- γ-TaNO, biaxial ε_∥ = -1.2%, (100) plane: GGA-PBEsol (remark: without LO-TO splitting) highest Γ-point phonon frequency 953 cm⁻¹ [measured: unstrained TaNO (P21/c): highest zone-centre phonon = 835 cm⁻¹ (powder, Raman at ambient conditions)]
- NiRhLaP₂ (I4̄m2): GGA-PBEsol (remark: without LO-TO splitting) highest Γ-point phonon frequency 333 cm⁻¹